compound, space group, case, theory, remark, result, experiment
Se, P3121, -, r²SCAN+D3(BJ), doubtful: it relaxed to a cell whose proportions differ from the given one's by over 8%, "lowest optical-branch frequency at the BZ center (negative for an imaginary mode) 107.0 cm-1; lattice thermal conductivity at 300 K, averaged over x, y and z 2.184 W m⁻¹ K⁻¹; phonon thermal conductivity κph in the plane normal to c at 300 K 0.923 W m⁻¹ K⁻¹; phonon thermal conductivity along the c-axis at 300 K 4.706 W m⁻¹ K⁻¹; mean κ_lat of the monoisotopic crystal at T = 300 K 2.225 W m⁻¹ K⁻¹", "thermal conductivity = 2 W/(m K) (298 K), thermal conductivity = 1.31 W/(m K) (gray, in the basal plane, 300 K), thermal conductivity = 4.52 W/(m K) (along c, 300 K, compiled reference value)"
Zr5Ru, "Cmmm, orthorhombic", fixed Nb5Ru cell, PBEsol, -, lowest optical-branch frequency at the BZ center (negative for an imaginary mode) 79.71 cm-1, -